Calculated properties

Ti2AgZn in #139 | PET-OMat-S (machine-learned potential) | V/N: 16.5 Å3/atom
MgSnF6 in C2/m | rev-vdW-DF2 | enthalpy of formation: -2.81 eV/atom
BaAg2Ga in #166 | SevenNet-l3i5 (machine-learned potential) | single-crystal elastic constant C44: 8.70 GPa | Poisson's ratio (Hill): 0.372 | v_L (polycrystal): 3.142 km/s | isotropic aggregate V_S: 1.417 km/s | Debye temperature derived from elastic moduli: 158.2 K
InBP2 in #160, -1.2% strain applied along the [1-100] axis | r²SCAN | V/N: 18.2 Å3/atom
NaBaSF in P4/nmm | r²SCAN+D4 | calculated minimum vertical band gap: 3.962 eV
BaPdSnSi2 in I4mm, on the lattice of BaPdGeSi2 | mBEEF | calculated E_gap: 0.00 eV
MgTiNi2 in #225 | r²SCAN (remark: doubtful: two programs disagree under PBEsol) | electron-phonon coupling strength λ: 0.366
Sr2CuPdAl6 in #38 | r²SCAN | D(E) averaged from about 0.4 eV below to about 0.4 eV above E_F: 0.383 states/eV per atom | ω_max(Γ) of the simulation cell: 312.9 1/cm | mixing enthalpy with respect to I4mm SrPdAl3 and I4mm SrCuAl3: -1.093 meV per atom
MgAgInAl in #8 | OFR2 | V/N: 20.5 Å3/atom
MgSnO2 in #107, -0.5% (100) biaxial strain | PET-OMat-S+D3(BJ) (machine-learned potential) (remark: without LO-TO splitting) | highest optical phonon frequency at Γ: 570 1/cm
ZrTi2NbGe2 in #99 | PET-OMat-S (machine-learned potential) | single-crystal elastic constant C44: 78.39 GPa | Poisson's ratio (Hill): 0.312
ZrAl2Ga in #123 | GGA-PBEsol | bulk resistivity at room temperature: 11.8 μΩ·cm
NaO (sodium peroxide) in #64 | DFT-LDA | V/N: 12.0 Å3/atom; vs expt.: NaO (P-62m): volume 12.48 Å³/atom (diffraction)
Sn2Ta3SbO12 in P1 | GGA-PBEsol | harmonic mean of the directional hole effective masses: 1.268 mₑ | Hill shear modulus: 66.77 GPa | Hill-averaged Young's modulus: 167.2 GPa | ω_max(Γ) of the simulation cell: 900.2 1/cm | mixing enthalpy with respect to C2/c SnSb2O6 and C2/c SnTa2O6: -10.13 meV per atom | Poisson's ratio (Hill): 0.252
Ba2MgO2I2 in I4/mmm | SevenNet-0 (machine-learned potential) | single-crystal elastic constant C44: 1.66 GPa | Poisson's ratio (Hill): 0.236 | v_L (polycrystal): 2.342 km/s | isotropic aggregate V_S: 1.377 km/s | Debye temperature derived from elastic moduli: 149.1 K
Cu3Y3SeS5 in #157 | optB88-vdW | harmonic mean of the directional hole effective masses: 0.320 mₑ
CoAgGaSe2S in #1 | HSE (remark: not the ground state) | density ρ: 5.102 g/cm3 | mean nearest-neighbor separation: 2.374 Å | a-axis lattice constant: 6.946 Å | cell length b: 6.976 Å | lattice parameter c: 7.050 Å | mean distance between the cobalt site and the 4 closest atoms: 2.408 Å
ZrTiZn in #123 | r²SCAN+SOC | enthalpy of formation: -0.17 eV/atom
Ti5CN4 in #187 | GGA-PBEsol | B_0: 264 GPa
Ba2As2O7 in Imma | GGA-PBEsol | CBM effective mass: 0.30 mₑ
BeTe (beryllium telluride) in #136, under an applied pressure of 2 GPa | r²SCAN | V/N: 23.0 Å3/atom
VTi3C4 in #65 | PET-OMat-S (machine-learned potential) | B_0: 256 GPa
CaSiF6 (calcium hexafluorosilicate) in #225 | SCAN+rVV10 | calculated minimum vertical band gap: 8.166 eV
tiemannite (mercury selenide), -1% (111) biaxial strain | r²SCAN | lowest zone-center optical phonon frequency (negative if imaginary): 118.5 1/cm
Ca2LaNi in #99 | HISS | D(E) averaged from about 0.2 eV below to about 0.2 eV above E_F: 0.694 states/eV per atom | avg. Fermi velocity v_F: 3.528 10⁵ m/s
ZrPtPdAu in #47 | GGA-PBEsol | D(E) averaged from about 0.2 eV below to about 0.2 eV above E_F: 1.179 states/eV per atom | avg. Fermi velocity v_F: 2.164 10⁵ m/s
TbAgTe2 in P-421m | MS0 | magnetization M: 0.00 μ_B/atom
AgNb3O8 in #15 | r²SCAN | a-axis lattice constant: 9.727 Å | cell length b: 11.96 Å | lattice parameter c: 5.179 Å | density ρ: 5.673 g/cm3 | mean nearest-neighbor separation: 1.913 Å | conventional unit cell angle β: 90.91 degrees
SnCdSeTe in #99 | DFT-LDA (remark: without LO-TO splitting) | highest optical phonon frequency at Γ: 130 1/cm
Mg2ZnCd3Se4Te2 in #8 | PET-OMAD-S (machine-learned potential) | isotropic aggregate V_S: 1.706 km/s | Debye temperature derived from elastic moduli: 186.9 K
FeAu2Sb in #139 | SevenNet-l3i5 (machine-learned potential) (remark: not the ground state; doubtful: it relaxed to a cell whose proportions differ from the given one's by over 8%) | lowest zone-center optical phonon frequency (negative if imaginary): 23.58 1/cm
Mg4BiSbN6 in #8 | GGA-PBEsol | CBM effective mass: 0.17 mₑ